Calculations on omega-titanium (pressure: 12 GPa) with PW91 yield a calculated energy band gap of 0.0 eV. When Ti (hexagonal) at ambient pressure is measured, the band gap is 0 eV (a metal, no gap).
Calculations on AlTaO4 (I41md) (+3% biaxial strain in the (001) plane) with GGA-PBE yield a hole effective mass mh* harmonically averaged over directions of 2.701 m0, an elastic strain energy of 20.23 meV atom⁻¹ and a mean in-plane stress (negative in compression) of 9.936 GPa.
With r²SCAN, we obtain for tetragonal BaAl₂HfO₆ (P4/mmm, #123) a formation energy per atom of -3.2 eV per atom.
Calculations on orthorhombic SrSi₆N₈ (Imm2, #44) (-4.5% strain applied along the [001] axis) with GGA-PBEsol yield a calculated energy band gap of 3.4 eV. Experiment gives unstrained SrSi6N8 (Imm2) a band gap of 3.6 eV (powder, diffuse reflectance edge).
Calculations on IrPd2NiGe2 (P-4m2) with GGA-PBE yield a lattice constant a of 3.728 Å, a unit cell dimension c of 6.431 Å, a theoretical density of 11.32 g/cm³, a mean distance to the closest neighbouring atom of 2.453 Å, a distance from germanium to the closest atom in its first coordination shell of 2.452 Å and a longest Ge bond length in the first coordination shell of 2.751 Å.
With SevenNet-0 (machine-learned potential), we obtain for cubic PtBiTe (P2₁3, #198) (-0.5% equibiaxial strain in (001)) a V/N of 26 Å³/atom.
With GGA-PBE, we obtain for orthorhombic Sm₂PrMn₂Sn₂ (Cmcm, #63) a V/N of 26 Å³/atom.
Calculations on Hg3ZnSe2TeS (Pm) (-1% biaxial strain in the (001) plane) with GGA-PBEsol yield a lattice constant a of 7.326 Å, a lattice parameter b of 4.232 Å, a unit cell dimension c of 7.495 Å, a theoretical density of 7.456 g/cm³, a mean distance to the closest neighbouring atom of 2.538 Å and a distance from tellurium to the closest atom in its first coordination shell of 2.735 Å.
Calculations on trigonal SnZn₂SeTe₂ (P3̄m1, #164) with PET-OMat-S (machine-learned potential) yield a V/N of 25 Å³/atom.
With PET-OMAD-S (machine-learned potential), we obtain for trigonal TaNbCN (P3m1, #156) (+1% uniaxial deformation along [11̄00], cell otherwise fixed) an elastic strain energy of 1.675 meV atom⁻¹ and an applied uniaxial stress (σ > 0 for tension) of 4.729 GPa.
Calculations on rhombohedral ScGaIn₂O₆ (R3, #146) with GGA-PBE yield an electron effective mass of 0.28 m0.
Calculations on a 2D form of MoReS₂Te₂ (uniaxial strain εxx = +1.2%, x ∥ shortest lattice vector) with GGA-PBE yield a calculated energy band gap of 0.0 eV.